Computed values

Q: What does PBEsol give for CoFe in Pm-3m (at 6 GPa)?
A: The magnetic moment is 2.23 μB per atom.
Measurements on CoFe (CuZn type, Pm-3m) at ambient pressure find a saturation moment per atom of 2.35 μB (0 K, ordered state).

Task: estimate the r2SCAN result for tetragonal O3RuSr in I4/mcm (+1.2% uniaxial strain along [100]).
Answer: magnetic moment 0.40 μB per atom
Experimentally, unstrained O3RuSr (orthorhombic perovskite, Pnma) has a saturation moment per atom of 0.32 μB (single crystal, magnetization).

Task: estimate the PBEsol result for AuSn2Sb2 in C2/c.
Answer: formation energy -0.06 eV atom⁻¹

Q: What does MACE-MPA-0 (machine-learned potential) give for AlAuC2Mn6 in P4/mmm?
A: The formation energy is -0.14 eV atom⁻¹.

Q: What does PBE give for N7Ti4Zr3 in Immm (-1% biaxial strain in the (100) plane)?
A: The cell volume per atom is 10.6 Å³ per atom.

Task: estimate the PBE result for ordered PbZr0.5Ti0.5O3 in P4/mmm (at 5 GPa).
Answer: theoretical minimum direct band gap 2.302 eV

Q: What does WC give for Co2NiRuSi8 in P2/m (remark: doubtful: it includes the strain energy of another functional's geometry)?
A: The formation energy is -0.45 eV atom⁻¹.

Q: What does PET-MAD-S 1.6 (machine-learned potential) give for MgSeSnTe in P3m1?
A: The lowest ω_opt(Γ) (< 0 if imaginary) is 51.10 cm^-1.

Task: estimate the PBEsol result for alpha-Al2O3 (at 12 GPa).
Answer: cell volume per atom 8.2 Å³ per atom
When Al2O3 (R-3c) at ambient pressure is measured, the volume is 8.48 Å³/atom (diffraction).

Task: estimate the PBE result for CaCd2O4Zn in Pm (+1.2% shear strain between [010] and [001]).
Answer: strain energy per atom 0.147 meV per atom and τ 0.242 GPa

Q: What does PBE give for Co4GeMg in P-6m2 (at 5 GPa)?
A: The cell volume per atom is 11.7 Å³ per atom.

Task: estimate the PBE+U result for K2NiO2 in I4/mmm (remark: without LO-TO splitting).
Answer: top zone-centre optical mode 790 cm^-1